First-principles data

According to PBEsol, TiPdGe (P-62m) (uniaxially strained by -3% along [11-20]) has a length of lattice vector c of 3.747 Å, a D_calc of 8.308 g/cm³, a ⟨dNN⟩ of 2.519 Å, a shortest Pd nearest-neighbour distance of 2.430 Å, a longest center-to-vertex distance in the Pd coordination polyhedron of 2.514 Å and an average transverse strain of 1.106 %. When unstrained TiPdGe (P-62m) is measured, a = 6.603, c = 3.7 Å (X-ray diffraction).